DFT results

According to LDA, SnSrAu2O4 [P-3m1, #164] ((10-10) in-plane biaxial strain of +1.2%) has a volume of 16.6 Å³/atom.
At the PET-OMat-S (machine-learned potential) level, BVO (BiVO4) [Cmmm, #65] shows a volume of 13.3 Å³/atom. In experiments on BiVO4 (Pbcn), the volume is 13.51 Å³/atom (diffraction).
According to revPBE+D3(BJ), ZnMgO2 [P3m1, #156] has a volume of 12.0 Å³/atom.
At the PBE level, Pd2Fe3 [P4/mmm, #123] shows a volume of 13.5 Å³/atom.
According to PET-OMAD-S (machine-learned potential), Cd3MgO4 [P3m1, #156] (uniaxially strained by -0.5% along [0001]) has a volume of 15.1 Å³/atom.
According to LDA, zincblende gallium(III) nitride [F-43m, #216] has a volume of 11.2 Å³/atom. As measured, GaN (P63mc) has a volume of 11.52 Å³/atom (diffraction).
At the r²SCAN level, lithium tantalate (LiTaO3) [R-3c, #167] (under 12 GPa) shows a volume of 10.0 Å³/atom. Measurements on LiTaO3 (R3c) at ambient pressure find a volume of 10.57 Å³/atom (293 K, diffraction).
At the PET-OMAD-S (machine-learned potential) level, Zn3Pt3Sb2 [Pmm2, #25] shows a volume of 16.9 Å³/atom.
According to optB88-vdW, GaSr2SbO6 [P4/mmm, #123] has a volume of 12.7 Å³/atom.
According to PET-OMat-S (machine-learned potential), fct FePt (under 6 GPa) has a volume of 12.9 Å³/atom. Measurements on FePt (P4/mmm) at ambient pressure find a volume of 13.80 Å³/atom (diffraction).
According to PBEsol, MoTa2Si6 [C222, #21] has a volume of 14.0 Å³/atom.
According to PBE+D3(BJ), rhombohedral Bi2Se3 [R-3m] (-2% biaxial strain in the (0001) plane) has a volume of 27.7 Å³/atom. As measured, unstrained Bi2Se3 (R-3m) has a volume of 28.38 Å³/atom (diffraction).
At the r²SCAN level, TaPb2ScSe6 [Fm-3m, #225] shows a volume of 26.8 Å³/atom.
At the MACE-MPA-0 (machine-learned potential) level, Ta5Zr2C7 [C2/m, #12] (uniaxially strained by +1.6% along [001]) shows a volume of 11.7 Å³/atom.
At the PBE level, Fe21V2P6 [Fm-3m, #225] shows a volume of 11.6 Å³/atom.
According to PET-MAD-S 1.6 (machine-learned potential), Ni2MnGe2 [Cmcm, #63] ((100) in-plane biaxial strain of -1%) has a volume of 13.4 Å³/atom.
According to PBEsol, BeCd3Se3Te [P3m1, #156] has a volume of 26.7 Å³/atom.
According to PET-MAD-S 1.6+D3(BJ) (machine-learned potential), gallium antimonide-I has a volume of 28.4 Å³/atom.
According to SevenNet-0 (machine-learned potential), Co9Mo [P-6m2, #187] ((0001) in-plane biaxial strain of +0.8%) has a volume of 11.7 Å³/atom.
According to r2SCAN+rVV10, SnTaTe4 [P2/m, #10] has a volume of 30.8 Å³/atom.
At the PET-OMat-S (machine-learned potential) level, Pb5S2Se3 [R-3m, #166] (uniaxially strained by +1% along [11-20]) shows a volume of 28.9 Å³/atom.
At the rSCAN level, V2O2Se [I41md] (at 4.5 GPa) (remark: doubtful) shows a volume of 14.3 Å³/atom.
According to MACE-MPA-0 (machine-learned potential), ZnCdSi4O10 [Amm2, #38] has a volume of 10.4 Å³/atom.
According to PBE, CsAlBrF2 [Imm2] has a volume of 31.3 Å³/atom.